Relaxed structures from a DFT study of Cd on Bi's site in Bi2Te3 (R-3m)

They can include metastable forms and reference structures, such as a clean host or a free molecule. Learned potentials proposed many of the starting structures, and made any amorphous part.

A periodic cell (Bi19CdTe30, charge -1), relaxed in r2SCAN+rVV10:
50
Lattice="-10.9873 3.8061 0 -2.1975 6.3435 -10.4599 -2.1975 -8.8809 -10.4599" pbc="T T T"
Bi -13.191 -0.02 -18.867
Bi -8.785 0.002 -18.867
Te -8.829 2.462 -17.161
Te -11 -1.314 -17.142
Te -6.61 -1.304 -17.114
Te -13.207 2.495 -17.139
Te -13.161 -2.49 -14.263
Te -4.36 -2.478 -14.27
Te -6.564 1.332 -14.278
Te -8.746 -2.486 -14.25
Te -10.972 1.304 -14.226
Te -13.155 5.126 -14.218
Te -8.794 5.126 -14.247
Bi -10.979 -3.781 -12.522
Bi -6.563 -3.757 -12.487
Bi -13.162 0.019 -12.51
Bi -8.754 0.02 -12.503
Bi -4.39 0.011 -12.503
Bi -6.613 3.842 -12.526
Bi -13.193 7.645 -12.504
Bi -11.028 3.808 -12.449
Te -8.785 -5.064 -10.468
Te -10.979 -1.255 -10.475
Te -2.213 -1.256 -10.46
Te -8.78 2.547 -10.46
Te -4.403 2.545 -10.46
Te -6.589 6.344 -10.472
Te -10.983 6.362 -10.467
Te -4.401 -4.904 -10.361
Te -6.551 -1.284 -10.447
Bi -2.193 -6.334 -8.393
Bi -8.759 -2.569 -8.409
Bi -11.019 1.239 -8.403
Bi -6.596 1.229 -8.392
Bi -2.232 1.21 -8.419
Bi -8.798 5.049 -8.414
Bi -4.394 5.063 -8.409
Cd -4.46 -2.653 -8.24
Te -4.424 -0.14 -6.762
Te -2.229 -3.847 -6.718
Te -8.811 -0.057 -6.657
Te -11.017 3.756 -6.663
Te -6.612 3.761 -6.661
Te -2.218 3.754 -6.677
Te -2.185 -1.175 -3.79
Te -8.771 2.593 -3.805
Te -4.356 2.604 -3.808
Bi -6.58 1.288 -2.075
Bi -2.192 1.333 -2.049
Te -0.003 0.009 -0.013

A periodic cell (Bi19CdTe30, charge +1), relaxed in r2SCAN+rVV10:
50
Lattice="-10.9873 3.8061 0 -2.1975 6.3435 -10.4599 -2.1975 -8.8809 -10.4599" pbc="T T T"
Bi -13.128 -0.106 -18.896
Bi -8.692 0.024 -18.765
Te -10.919 -1.357 -17.17
Te -6.552 -1.392 -17.05
Te -13.165 2.352 -17.05
Te -9.023 2.405 -16.935
Te -13.077 -2.534 -14.266
Te -4.342 -2.511 -14.251
Te -6.616 1.327 -14.265
Te -13.236 5.13 -14.342
Te -8.648 -2.576 -14.18
Te -11.039 1.229 -14.221
Bi -6.608 3.859 -12.55
Bi -13.156 7.568 -12.568
Bi -10.95 -3.861 -12.487
Bi -6.533 -3.758 -12.476
Bi -13.141 0.006 -12.453
Bi -8.789 0.016 -12.466
Bi -4.414 0.021 -12.531
Bi -11.036 3.834 -12.544
Te -13.141 2.615 -10.579
Te -10.979 -1.337 -10.467
Te -6.63 -1.229 -10.468
Te -4.414 2.549 -10.488
Te -8.787 2.575 -10.539
Te -10.958 6.34 -10.53
Te -6.518 6.378 -10.48
Te -13.16 10.067 -10.485
Te -8.704 -5.09 -10.421
Te -4.064 -4.366 -9.59
Bi -10.987 1.295 -8.581
Bi -2.213 1.232 -8.47
Bi -8.748 5.067 -8.471
Bi -2.085 -6.675 -8.373
Bi -8.848 -2.616 -8.365
Bi -6.615 1.308 -8.38
Bi -4.386 4.999 -8.407
Cd -5.199 -2.191 -7.997
Te -2.53 -3.849 -7.208
Te -10.99 3.75 -6.751
Te -8.877 -0.03 -6.699
Te -2.161 3.722 -6.69
Te -6.626 3.788 -6.655
Te -4.412 0.098 -6.635
Te -2.157 -1.252 -3.898
Te -6.553 -1.17 -3.841
Te -8.74 2.561 -3.825
Te -4.322 2.616 -3.815
Bi -2.155 1.205 -2.213
Bi -6.546 1.283 -2.082

A periodic cell (Bi19CdTe30, charge -1), relaxed in r2SCAN+rVV10 with forces of up to 0.12 eV/Å left:
50
Lattice="-10.9873 3.8061 0 -2.1975 6.3435 -10.4599 -2.1975 -8.8809 -10.4599" pbc="T T T"
Bi -13.207 -0.006 -18.859
Bi -8.801 0.021 -18.863
Te -11.017 -1.295 -17.133
Te -6.63 -1.287 -17.109
Te -13.22 2.514 -17.142
Te -13.178 -2.476 -14.262
Te -4.386 -2.452 -14.274
Te -6.583 1.357 -14.275
Te -8.773 -2.461 -14.25
Te -11.007 1.334 -14.243
Te -13.162 5.15 -14.217
Bi -10.993 -3.763 -12.515
Bi -6.584 -3.729 -12.484
Bi -13.178 0.045 -12.528
Bi -8.771 0.038 -12.496
Bi -4.405 0.038 -12.509
Bi -11.042 3.812 -12.45
Bi -6.633 3.862 -12.518
Bi -13.203 7.659 -12.503
Te -2.214 -8.852 -10.46
Te -8.802 -5.045 -10.465
Te -11.005 -1.231 -10.473
Te -6.602 -1.239 -10.487
Te -2.231 -1.24 -10.464
Te -8.803 2.569 -10.46
Te -4.417 2.566 -10.461
Te -10.996 6.379 -10.46
Te -6.604 6.363 -10.461
Te -4.422 -4.852 -10.339
Bi -2.207 -6.321 -8.393
Bi -8.773 -2.546 -8.414
Bi -6.61 1.241 -8.401
Bi -2.248 1.225 -8.427
Bi -11.036 1.258 -8.396
Bi -8.813 5.071 -8.404
Bi -4.41 5.077 -8.395
Cd -4.387 -2.736 -8.154
Te -4.439 -0.16 -6.795
Te -6.656 -3.863 -6.695
Te -8.822 -0.034 -6.66
Te -11.037 3.776 -6.662
Te -6.626 3.771 -6.656
Te -2.235 3.761 -6.668
Te -2.192 -3.856 -6.647
Te -6.61 -1.197 -3.781
Te -2.204 -1.15 -3.779
Te -8.782 2.61 -3.799
Te -4.369 2.619 -3.799
Bi -6.594 1.305 -2.063
Bi -2.203 1.346 -2.048

A periodic cell (Bi37CdTe57, charge -1), relaxed in r2SCAN+rVV10:
95
Lattice="-4.3949 10.1496 -10.4599 -15.3822 3.8061 0 -4.3949 12.687 10.4599" pbc="T T T"
Te -4.399 10.151 -10.457
Bi -17.596 12.675 -8.436
Bi -13.197 12.679 -8.434
Bi -8.803 12.686 -8.433
Te -4.401 7.6 -6.737
Te -15.385 11.41 -6.737
Te -10.99 11.413 -6.736
Te -6.597 11.409 -6.735
Te -17.579 15.214 -6.737
Te -13.188 15.209 -6.741
Te -8.791 15.225 -6.724
Te -10.985 6.358 -3.719
Te -6.585 6.367 -3.702
Te -17.59 10.163 -3.708
Te -13.186 10.164 -3.72
Te -8.784 10.167 -3.711
Te -4.395 10.165 -3.716
Te -15.393 13.969 -3.707
Te -10.968 13.958 -3.712
Te -6.596 13.967 -3.718
Te -17.585 17.766 -3.701
Te -13.207 17.764 -3.738
Te -8.788 17.779 -3.728
Bi -13.179 5.083 -2.027
Bi -8.774 5.088 -2.02
Bi -4.385 5.148 -1.961
Bi -15.371 8.89 -2.024
Bi -10.973 8.898 -2.022
Bi -6.571 8.91 -1.996
Bi -17.57 12.699 -2.007
Bi -13.158 12.709 -2.025
Bi -8.735 12.677 -1.974
Bi -19.776 16.5 -2.008
Bi -15.421 16.475 -1.963
Bi -10.993 16.499 -2.04
Bi -6.59 16.502 -2.025
Bi -17.568 20.312 -2.022
Bi -13.176 20.288 -2.039
Bi -8.793 20.313 -2.03
Te -10.991 3.804 0
Te -6.598 3.806 0.004
Te -2.197 3.814 0.011
Te -13.187 7.61 -0.002
Te -8.791 7.612 0.001
Te -15.384 11.418 -0.006
Te -10.988 11.417 -0.002
Te -6.554 11.393 0.024
Te -17.623 15.203 0.022
Te -13.169 15.221 0.002
Te -8.797 15.235 -0.005
Te -19.781 19.038 0
Te -15.376 19.046 0.006
Te -10.988 19.032 0.003
Te -21.98 22.839 -0.001
Te -17.58 22.833 0.005
Te -13.187 22.838 0.005
Te -4.4 7.738 0.077
Bi -15.396 6.34 2.03
Bi -10.995 6.334 2.025
Bi -6.602 6.359 2.047
Bi -13.196 10.142 2.02
Bi -8.776 10.13 2.04
Bi -17.595 10.181 2.044
Bi -15.428 13.926 2.036
Bi -10.996 13.937 2.026
Bi -6.586 13.913 2.032
Bi -17.625 17.724 2.03
Bi -13.213 17.739 2.019
Bi -8.804 17.74 2.027
Bi -19.795 21.551 2.03
Bi -15.405 21.551 2.033
Bi -11.008 21.552 2.023
Cd -4.434 10.059 2.185
Te -19.782 16.406 3.635
Te -15.382 8.877 3.721
Te -10.995 8.875 3.711
Te -6.611 8.86 3.721
Te -17.593 12.688 3.691
Te -13.186 12.674 3.718
Te -8.784 12.672 3.735
Te -15.395 16.473 3.724
Te -10.994 16.478 3.723
Te -6.595 16.47 3.723
Te -17.59 20.282 3.724
Te -13.19 20.277 3.725
Te -15.38 11.424 6.741
Te -10.983 11.435 6.739
Te -6.597 11.456 6.74
Te -17.58 15.233 6.737
Te -13.183 15.233 6.744
Te -19.779 19.039 6.737
Te -8.79 15.293 6.774
Bi -15.376 13.959 8.435
Bi -10.97 13.976 8.446
Bi -6.59 13.989 8.451

A periodic cell (Bi37CdTe57, charge -1), relaxed in r2SCAN+rVV10:
95
Lattice="-4.3949 10.1496 -10.4599 -15.3822 3.8061 0 -4.3949 12.687 10.4599" pbc="T T T"
Te -4.397 10.15 -10.458
Bi -17.589 12.683 -8.417
Bi -13.191 12.69 -8.411
Bi -8.795 12.693 -8.416
Te -4.403 7.609 -6.7
Te -15.39 11.42 -6.694
Te -10.993 11.422 -6.699
Te -6.6 11.421 -6.699
Te -17.586 15.226 -6.698
Te -13.193 15.227 -6.694
Te -8.794 15.237 -6.686
Te -10.981 6.345 -3.759
Te -13.184 10.153 -3.762
Te -4.393 10.153 -3.751
Te -8.792 17.766 -3.77
Te -6.582 6.353 -3.74
Te -17.587 10.16 -3.741
Te -8.779 10.154 -3.744
Te -10.969 13.948 -3.749
Te -15.39 13.961 -3.743
Te -6.589 13.95 -3.747
Te -13.211 17.75 -3.74
Te -17.579 17.754 -3.741
Bi -11 16.487 -2.053
Bi -13.19 20.281 -2.052
Bi -8.8 20.302 -2.051
Bi -13.186 5.077 -2.048
Bi -8.781 5.08 -2.038
Bi -4.392 5.131 -1.985
Bi -15.379 8.884 -2.042
Bi -10.981 8.89 -2.04
Bi -6.577 8.898 -2.011
Bi -17.578 12.7 -2.015
Bi -13.166 12.697 -2.042
Bi -8.742 12.668 -1.986
Bi -19.775 16.489 -2.018
Bi -15.425 16.469 -1.982
Bi -6.6 16.498 -2.048
Bi -17.577 20.304 -2.042
Te -10.991 3.805 0.002
Te -6.598 3.807 0.005
Te -2.198 3.81 0.006
Te -13.188 7.611 0
Te -8.794 7.611 0.001
Te -15.383 11.418 -0.001
Te -10.992 11.42 -0.001
Te -6.551 11.393 0.028
Te -17.626 15.201 0.025
Te -13.177 15.224 -0.001
Te -8.795 15.233 -0.005
Te -19.782 19.04 -0.001
Te -15.378 19.039 0.003
Te -10.988 19.033 0.003
Te -21.977 22.839 0
Te -17.58 22.837 0.003
Te -13.187 22.842 0.008
Te -4.4 7.714 0.066
Bi -15.391 6.348 2.047
Bi -10.99 6.342 2.047
Bi -13.187 10.147 2.045
Bi -15.422 13.939 2.049
Bi -10.992 13.947 2.043
Bi -6.578 13.925 2.047
Bi -17.617 17.728 2.041
Bi -8.796 17.748 2.042
Bi -13.204 17.751 2.037
Bi -19.786 21.561 2.047
Bi -15.399 21.557 2.046
Bi -10.999 21.559 2.039
Bi -6.594 6.374 2.07
Bi -8.765 10.136 2.061
Bi -17.588 10.185 2.061
Cd -4.422 10.08 2.189
Te -6.596 8.886 3.732
Te -17.597 12.701 3.719
Te -19.783 16.429 3.675
Te -15.387 8.886 3.763
Te -10.99 8.883 3.76
Te -13.192 12.688 3.757
Te -8.787 12.684 3.768
Te -15.397 16.486 3.76
Te -10.994 16.491 3.76
Te -6.596 16.484 3.76
Te -17.592 20.288 3.759
Te -13.193 20.295 3.763
Te -15.377 11.417 6.699
Te -10.984 11.426 6.701
Te -6.594 11.425 6.699
Te -17.581 15.223 6.693
Te -13.178 15.224 6.704
Te -8.79 15.267 6.732
Te -19.779 19.03 6.7
Bi -15.384 13.955 8.413
Bi -10.977 13.971 8.431
Bi -6.598 13.971 8.426

A periodic cell (Bi19CdTe30, charge -1), relaxed in HSE06:
50
Lattice="-10.9873 3.8061 0 -2.1975 6.3435 -10.4599 -2.1975 -8.8809 -10.4599" pbc="T T T"
Bi -13.191 -0.018 -18.875
Bi -8.787 0.006 -18.874
Te -11.005 -1.308 -17.167
Te -6.606 -1.299 -17.152
Te -13.201 2.502 -17.165
Te -13.162 -2.493 -14.228
Te -8.757 -2.485 -14.227
Te -4.367 -2.481 -14.231
Te -10.983 1.301 -14.197
Te -6.569 1.326 -14.246
Te -13.159 5.119 -14.201
Te -8.784 5.126 -14.227
Bi -10.976 -3.783 -12.513
Bi -6.568 -3.757 -12.477
Bi -13.162 0.02 -12.5
Bi -8.76 0.019 -12.496
Bi -4.39 0.017 -12.493
Bi -6.617 3.842 -12.515
Bi -13.194 7.642 -12.498
Bi -11.028 3.812 -12.446
Te -8.787 -5.066 -10.468
Te -10.981 -1.258 -10.479
Te -6.558 -1.279 -10.454
Te -2.205 -1.25 -10.465
Te -8.781 2.548 -10.465
Te -4.401 2.548 -10.461
Te -6.591 6.342 -10.473
Te -10.98 6.359 -10.469
Te -4.405 -4.915 -10.367
Bi -2.19 -6.329 -8.403
Bi -8.759 -2.571 -8.418
Bi -11.021 1.234 -8.414
Bi -6.589 1.227 -8.401
Bi -2.234 1.213 -8.428
Bi -8.796 5.05 -8.421
Bi -4.393 5.06 -8.417
Cd -4.445 -2.659 -8.24
Te -4.415 -0.119 -6.78
Te -6.644 -3.878 -6.724
Te -2.202 -3.853 -6.73
Te -8.809 -0.049 -6.691
Te -11.016 3.759 -6.698
Te -6.61 3.765 -6.689
Te -2.216 3.761 -6.703
Te -2.189 -1.178 -3.757
Te -8.772 2.584 -3.777
Te -4.36 2.598 -3.772
Bi -6.584 1.284 -2.064
Bi -2.194 1.326 -2.041
Te -10.988 3.811 -0.013

A periodic cell (Bi19CdTe30, net moment 1 μB), relaxed in HSE06:
50
Lattice="-10.9873 3.8061 0 -2.1975 6.3435 -10.4599 -2.1975 -8.8809 -10.4599" pbc="T T T"
Bi -13.174 -0.015 -18.87
Bi -8.76 0.006 -18.872
Te -10.987 -1.287 -17.155
Te -13.178 2.505 -17.158
Te -6.585 -1.288 -17.145
Te -6.583 1.33 -14.255
Te -13.18 -2.496 -14.239
Te -8.771 -2.486 -14.232
Te -4.383 -2.477 -14.242
Te -10.992 1.311 -14.22
Te -13.172 5.121 -14.216
Te -8.809 5.129 -14.222
Bi -10.994 -3.777 -12.516
Bi -6.578 -3.758 -12.481
Bi -13.167 0.026 -12.524
Bi -8.762 0.012 -12.501
Bi -4.403 0.021 -12.506
Bi -6.638 3.839 -12.516
Bi -13.213 7.646 -12.507
Bi -11.052 3.81 -12.449
Te -8.783 -5.054 -10.464
Te -2.223 -1.254 -10.454
Te -10.982 -1.248 -10.482
Te -6.579 -1.246 -10.468
Te -8.79 2.564 -10.461
Te -4.404 2.555 -10.46
Te -10.987 6.361 -10.471
Te -6.598 6.353 -10.468
Te -4.394 -4.889 -10.351
Bi -2.164 -6.334 -8.405
Bi -8.74 -2.554 -8.412
Bi -11.007 1.247 -8.407
Bi -6.582 1.243 -8.397
Bi -2.227 1.232 -8.413
Bi -8.787 5.061 -8.403
Bi -4.382 5.067 -8.411
Cd -4.396 -2.658 -8.207
Te -4.41 -0.107 -6.777
Te -6.62 -3.86 -6.721
Te -2.166 -3.861 -6.71
Te -8.794 -0.035 -6.681
Te -11.01 3.769 -6.685
Te -6.599 3.78 -6.679
Te -2.204 3.776 -6.694
Te -2.216 -1.168 -3.757
Te -8.789 2.585 -3.783
Te -4.383 2.603 -3.773
Bi -6.608 1.295 -2.054
Bi -2.216 1.34 -2.039
Te -0.003 0.009 -0.013

A periodic cell (Bi19CdTe30, charge +1), relaxed in HSE06:
50
Lattice="-10.9873 3.8061 0 -2.1975 6.3435 -10.4599 -2.1975 -8.8809 -10.4599" pbc="T T T"
Bi -13.132 -0.115 -18.904
Bi -8.694 0.024 -18.757
Te -10.926 -1.354 -17.212
Te -6.544 -1.396 -17.08
Te -13.156 2.332 -17.075
Te -9.037 2.402 -16.957
Te -13.217 5.126 -14.287
Te -13.088 -2.532 -14.224
Te -4.34 -2.504 -14.223
Te -11.04 1.243 -14.203
Te -6.634 1.329 -14.225
Te -8.646 -2.572 -14.15
Bi -13.157 7.568 -12.568
Bi -10.95 -3.858 -12.484
Bi -6.546 -3.751 -12.489
Bi -13.123 0.024 -12.455
Bi -8.8 0.021 -12.458
Bi -4.419 0.023 -12.527
Bi -11.032 3.829 -12.53
Bi -6.613 3.866 -12.547
Te -13.131 2.617 -10.586
Te -10.98 -1.335 -10.466
Te -6.632 -1.23 -10.468
Te -4.414 2.549 -10.489
Te -8.79 2.573 -10.543
Te -10.957 6.34 -10.537
Te -6.521 6.378 -10.478
Te -13.153 10.063 -10.484
Te -8.708 -5.093 -10.419
Te -4.051 -4.363 -9.577
Bi -10.977 1.297 -8.591
Bi -2.216 1.228 -8.472
Bi -8.747 5.066 -8.476
Bi -2.079 -6.699 -8.38
Bi -8.85 -2.618 -8.366
Bi -6.618 1.309 -8.388
Bi -4.387 4.995 -8.414
Cd -5.198 -2.183 -7.994
Te -2.518 -3.861 -7.26
Te -10.99 3.749 -6.788
Te -8.871 -0.03 -6.73
Te -2.166 3.719 -6.719
Te -6.63 3.786 -6.689
Te -4.428 0.128 -6.65
Te -2.16 -1.242 -3.858
Te -6.55 -1.17 -3.813
Te -8.737 2.559 -3.792
Te -4.311 2.613 -3.793
Bi -2.159 1.188 -2.216
Bi -6.541 1.279 -2.083

A periodic cell (Bi19CdTe30, charge -1), relaxed in DD-RSH-CAM:
50
Lattice="-10.9873 3.8061 0 -2.1975 6.3435 -10.4599 -2.1975 -8.8809 -10.4599" pbc="T T T"
Bi -13.191 -0.018 -18.864
Bi -8.788 0.004 -18.865
Te -8.844 2.459 -17.156
Te -11.005 -1.312 -17.139
Te -6.609 -1.304 -17.122
Te -13.203 2.498 -17.138
Te -13.159 -2.492 -14.258
Te -8.753 -2.481 -14.255
Te -4.365 -2.478 -14.261
Te -6.566 1.331 -14.276
Te -10.982 1.305 -14.226
Te -13.153 5.122 -14.224
Bi -10.974 -3.783 -12.524
Bi -6.568 -3.76 -12.488
Bi -13.16 0.018 -12.513
Bi -8.761 0.022 -12.508
Bi -4.39 0.017 -12.505
Bi -11.022 3.812 -12.456
Bi -6.615 3.841 -12.526
Bi -13.193 7.642 -12.509
Te -8.787 -5.065 -10.468
Te -10.98 -1.258 -10.479
Te -6.559 -1.278 -10.456
Te -2.206 -1.251 -10.466
Te -8.781 2.547 -10.462
Te -4.402 2.547 -10.461
Te -6.59 6.342 -10.473
Te -10.982 6.359 -10.467
Te -4.404 -4.917 -10.368
Bi -2.191 -6.331 -8.393
Bi -8.76 -2.569 -8.408
Bi -11.022 1.235 -8.402
Bi -6.592 1.228 -8.389
Bi -2.235 1.214 -8.415
Bi -8.797 5.05 -8.41
Bi -4.395 5.06 -8.406
Cd -4.446 -2.653 -8.234
Te -2.203 -3.858 -6.699
Te -8.812 -0.053 -6.661
Te -4.418 -0.115 -6.744
Te -11.017 3.757 -6.667
Te -6.613 3.762 -6.659
Te -2.219 3.759 -6.675
Te -6.587 -1.213 -3.794
Te -2.19 -1.178 -3.788
Te -8.77 2.588 -3.805
Te -4.358 2.599 -3.803
Bi -6.583 1.285 -2.074
Bi -2.192 1.325 -2.054
Te -10.988 3.812 -0.014

A periodic cell (Bi19CdTe30, net moment 1 μB), relaxed in DD-RSH-CAM:
50
Lattice="-10.9873 3.8061 0 -2.1975 6.3435 -10.4599 -2.1975 -8.8809 -10.4599" pbc="T T T"
Bi -13.176 -0.016 -18.86
Bi -8.762 0.004 -18.863
Te -10.989 -1.291 -17.128
Te -6.589 -1.293 -17.116
Te -13.181 2.501 -17.132
Te -13.176 -2.496 -14.268
Te -8.766 -2.482 -14.259
Te -4.38 -2.474 -14.27
Te -6.579 1.335 -14.285
Te -10.989 1.316 -14.247
Te -13.166 5.124 -14.24
Te -8.806 5.134 -14.249
Bi -10.992 -3.777 -12.527
Bi -6.576 -3.76 -12.492
Bi -13.164 0.025 -12.537
Bi -8.762 0.015 -12.513
Bi -4.402 0.022 -12.517
Bi -11.046 3.811 -12.459
Bi -6.635 3.838 -12.526
Bi -13.213 7.646 -12.518
Te -2.201 -8.871 -10.473
Te -8.784 -5.053 -10.463
Te -2.223 -1.255 -10.454
Te -10.98 -1.248 -10.481
Te -6.58 -1.246 -10.47
Te -8.79 2.563 -10.458
Te -4.405 2.554 -10.459
Te -10.989 6.36 -10.469
Te -6.598 6.353 -10.468
Te -4.394 -4.892 -10.354
Bi -2.166 -6.335 -8.395
Bi -8.741 -2.553 -8.402
Bi -11.009 1.247 -8.396
Bi -6.585 1.244 -8.386
Bi -2.229 1.233 -8.4
Bi -8.788 5.062 -8.392
Bi -4.385 5.067 -8.4
Cd -4.399 -2.652 -8.203
Te -6.624 -3.866 -6.693
Te -2.169 -3.866 -6.68
Te -4.413 -0.103 -6.74
Te -8.799 -0.038 -6.652
Te -11.012 3.766 -6.655
Te -2.207 3.774 -6.666
Te -6.603 3.776 -6.65
Te -2.215 -1.168 -3.788
Te -8.787 2.589 -3.811
Te -4.38 2.604 -3.804
Bi -6.605 1.296 -2.063
Bi -2.213 1.339 -2.051

A periodic cell (Bi19CdTe30, charge +1), relaxed in DD-RSH-CAM:
50
Lattice="-10.9873 3.8061 0 -2.1975 6.3435 -10.4599 -2.1975 -8.8809 -10.4599" pbc="T T T"
Bi -13.133 -0.113 -18.893
Bi -8.687 0.022 -18.754
Te -10.925 -1.357 -17.189
Te -6.544 -1.397 -17.05
Te -13.157 2.327 -17.042
Te -9.029 2.393 -16.936
Te -13.086 -2.531 -14.256
Te -4.337 -2.502 -14.255
Te -6.632 1.334 -14.255
Te -13.218 5.13 -14.32
Te -8.64 -2.571 -14.171
Te -11.048 1.242 -14.22
Bi -6.612 3.866 -12.556
Bi -13.157 7.57 -12.579
Bi -10.948 -3.857 -12.495
Bi -6.532 -3.758 -12.491
Bi -13.134 0.013 -12.461
Bi -8.801 0.022 -12.471
Bi -4.418 0.023 -12.541
Bi -11.031 3.83 -12.542
Te -13.138 2.613 -10.584
Te -10.981 -1.335 -10.465
Te -6.635 -1.229 -10.475
Te -4.415 2.549 -10.489
Te -8.79 2.576 -10.54
Te -10.958 6.341 -10.535
Te -6.519 6.379 -10.48
Te -13.156 10.063 -10.488
Te -8.706 -5.091 -10.42
Te -4.053 -4.369 -9.582
Bi -10.984 1.294 -8.576
Bi -2.217 1.228 -8.46
Bi -8.748 5.066 -8.466
Bi -2.076 -6.695 -8.368
Bi -8.85 -2.619 -8.355
Bi -6.618 1.307 -8.378
Bi -4.387 4.997 -8.402
Cd -5.191 -2.178 -7.99
Te -2.52 -3.864 -7.233
Te -10.991 3.746 -6.758
Te -8.874 -0.035 -6.7
Te -2.167 3.718 -6.691
Te -6.633 3.782 -6.662
Te -4.425 0.134 -6.612
Te -2.16 -1.242 -3.887
Te -6.553 -1.164 -3.838
Te -8.736 2.564 -3.821
Te -4.313 2.617 -3.822
Bi -2.158 1.196 -2.225
Bi -6.541 1.284 -2.091
